Calculated properties

* manganese sulfide [Cmc2₁, #36]: PET-OMat-S (machine-learned potential) (remark: doubtful) volume 22.6 Å³/atom; vs experimental value: MnS (F-43m): volume = 21.95 Å³/atom (diffraction)
* Cr4Al11 [P-1], +3.6% uniaxial strain along [100]: MACE-MPA-0 (machine-learned potential) energy relative to the unstrained cell 9.966 meV/atom, uniaxial stress, positive in tension 5.904 GPa
* SnPtSSe3 [P3m1], +1.5% shear strain between [0001] and [11-20]: rev-vdW-DF2 density of states within about 0.2 eV of the Fermi level 0.099 states/eV per atom, energy relative to the unstrained cell 0.214 meV/atom, shear stress 0.204 GPa
* AgInSn [P4mm], at 4 GPa: r2SCAN lattice constant a 3.199 Å, lattice constant c 12.75 Å, density 8.690 g/cm³, mean distance to the nearest neighbour 3.026 Å, mean distance from the Ag site to its 12 nearest neighbours 3.078 Å
* AlCr₄CuSe₈ [F-43m, #216], -1% [110] uniaxial strain: PBEsol largest spin moment on one atom 2.752 μB, energy relative to the unstrained cell 0.617 meV/atom, uniaxial stress, positive in tension -0.923 GPa
* Al₃In₄P₄Sb₃ [R3m, #160]: HSE06 calculated smallest direct gap 0.252 eV
* ScNi2Si3 [I4/mmm], +1% uniaxial strain along [100]: PBEsol+DMFT largest lasting moment of a d shell in the paramagnet 0.082 μB, largest instantaneous moment of a d shell 0.985 μB, mass enhancement of the quasiparticles 1.096
* TiWSSe₃ [C2/m, #12]: r2SCAN+D3(BJ) density 6.724 g/cm³, mean distance to the nearest neighbour 2.485 Å, lattice constant a 26.15 Å, lattice constant b 3.317 Å, lattice constant c 5.838 Å, β of the conventional cell 102.4 °
* Cd6SiO8 [Fm-3m], at 2 GPa: HSE12s calculated smallest direct gap 1.709 eV
* MnFe2Ga3 [Cmmm]: PBEsol calculated band gap 0.00 eV
* Al₆Ag₂CoRu [P3m1, #156], (10-10) biaxial strain, ε = -3.6%: SevenNet-l3i5 (machine-learned potential) energy relative to the unstrained cell 28.75 meV/atom, mean in-plane stress, positive in tension -8.079 GPa
* CuPd₇ [Fmmm, #69]: PBEsol density of states within about 0.2 eV of the Fermi level 1.823 states/eV per atom, shear modulus (Hill average) 53.65 GPa, Young's modulus (Hill average) 147.7 GPa, Poisson's ratio (Hill average) 0.377, longitudinal speed of sound in a polycrystal 4.793 km/s, transverse speed of sound in a polycrystal 2.131 km/s
* CuAu-ordered Ga2PAs [P-4m2], +2% biaxial strain in the (001) plane: WC volume 22.2 Å³/atom
* WTaHfN₃ [P3m1, #156]: r2SCAN density of states within about 0.2 eV of the Fermi level 0.381 states/eV per atom
* BiSbSeTe2 [C2]: PET-OMAD-S (machine-learned potential) energy of formation -0.12 eV/atom
* CSe2 [Cmce]: HSE12s calculated smallest direct gap 2.744 eV, median energy of the optical transitions 4.098 eV
* Fe₂AsI [R3m, #160], 6 GPa: LDA density of states within about 0.2 eV of the Fermi level 1.123 states/eV per atom, mean Fermi velocity 1.407 10⁵ m/s, spin polarisation near the Fermi level -5.75 %, largest spin moment on one atom 1.105 μB
* thortveitite-type cobalt pyrophosphate: PBEsol+DMFT largest lasting moment of a d shell in the paramagnet 2.914 μB, largest instantaneous moment of a d shell 2.929 μB
* AuSrAs [P-6m2, #187]: PBEsol density of states within about 0.2 eV of the Fermi level 0.163 states/eV per atom
* Ni₃CoTi₄Ge₄ [I-42m, #121], at the lattice parameters of Zr₄CoNi₃Ge₄: r2SCAN mean distance to the nearest neighbour 2.570 Å, mean distance from the Ti site to its 9 nearest neighbours 2.765 Å
* ZrSnSSe3, sheet, +1% uniaxial strain in its plane, at right angles to a shortest lattice vector: PBEsol (remark: doubtful) work function 5.86 eV
* CuAgBrI [P3m1, #156]: HSE06 calculated smallest direct gap 2.122 eV, hole mass (harmonic mean over directions) 0.604 m_e
* Na7Ag5Sb4O16 [P2]: PBEsol volume 13.1 Å³/atom
* LiCu2TaSeS3 [Imm2]: HSE06 density 4.221 g/cm³, mean distance to the nearest neighbour 2.347 Å, lattice constant a 7.858 Å, lattice constant b 7.999 Å, lattice constant c 12.27 Å